* GeBiSbTe4 (space group R3m): r²SCAN+rVV10 hole conductivity effective mass (directional harmonic mean) 0.392 m₀
* InGaS2 (space group R3m), freestanding sheet, 2-layer: PBE+D3(BJ) CBM effective mass 0.21 m₀
* InGaAl2O6 (space group R3): PBEsol bulk elastic modulus 206 GPa
* LaPd2As2 (space group I4/mmm), (100) surface, 8.5 Å film: RPBE (remark: doubtful) DOS within ~0.2 eV of EF 0.498 states/eV per atom
* BaNiSe2 (space group R-3m), Sb dopant on a Se site (Sb_Se), substitution level 1/16: PBEsol energy of substitution 0.99 eV
* CuSe (space group P4/nmm), freestanding sheet, 1L nanosheet: PBE+D3(BJ) work function Φ 5.56 eV
* Ba2Bi2O2Se3 (space group C2/m): PBE (remark: doubtful) CBM effective mass 0.35 m₀
* SrScSn2Si2 (010) (space group Amm2), d_slab = 8.5 Å: PBEsol DOS within ~0.2 eV of EF 0.471 states/eV per atom
* cristobalite-type GeO2 (001) (space group P4_12_12), d_slab = 14.4 Å: SCAN (remark: doubtful: it includes the strain energy of another functional's geometry) specific surface energy 1.71 J/m²
* YSc2N3 (001) (space group Immm), d_slab = 19.5 Å: PBE work function Φ 3.58 eV
* FeB-type TiSi (space group Pnma), (010) surface, 5.5 Å film: LDA DOS within ~0.2 eV of EF 0.628 states/eV per atom
* GeSi8C3 (space group P3m1): revPBE+D3(BJ) DOS within ~0.4 eV of EF 0.203 states/eV per atom
* SnGe3 (11-20) (space group R3m), 4.2 Å thick hydrogen-passivated film: r²SCAN+D3(BJ)-ATM (remark: doubtful: it includes the strain energy of another functional's geometry) surface energy γ relative to the bulk crystal and gas-phase H2 0.374 J/m²
* B2PN, freestanding sheet: GFN1-xTB (tight binding) calculated electronic band gap 1.09 eV
* CrN (space group I4/mmm): LAK largest single-site spin moment (m_max) 2.659 μ_B; vs observed: CrN (phase not stated): ordered moment = 2.36 μB (for Cr, 4.2 K, low-temperature distorted phase, neutron diffraction)
* Ta2CrWN4 (space group Pm): PBE DOS within ~0.4 eV of EF 0.404 states/eV per atom, spin polarization near the Fermi level 59.94 %, largest single-site spin moment (m_max) 1.634 μ_B
* Zr2GeSi3O12 (space group P2): r2SCAN static k value 6.1
* MgSnPb3Se3Te2 (space group Cm): PBE (remark: doubtful) CBM effective mass 0.21 m₀
* chalcopyrite CuAlTe2, Mg dopant on an Al site (Mg_Al), substitution level 1/8: PBEsol lattice parameter a 5.988 Å, cell parameter along the c axis 12.07 Å, mean dopant-site bond length (CN = 4) 2.746 Å, relative change in mean atomic volume 0.701 %
* PtIn2, (111)-cut slab, thickness ~15 Å, Al replacing the outermost In atoms: PBE work function Φ 4.35 eV
* β-GaS (space group P6_3/mmc): PET-OMat-S+D3(BJ) (machine-learned potential) volume 21.5 A^3/atom; vs observed: volume = 21.57 Å³/atom (diffraction)
* alpha-Zr (0001), d_slab = 15.4 Å: LDA work function Φ 4.61 eV; vs observed: Zr (P63/mmc): work function = 4.13 eV (compact iodide-process wire after prolonged annealing, thermionic emission)
* TaSiAs (space group P4/nmm): PBEsol DOS within ~0.2 eV of EF 0.246 states/eV per atom
* HfTaPtSe6 (space group Cm), freestanding sheet, 2-layer: r²SCAN+rVV10 calculated electronic band gap 0.00 eV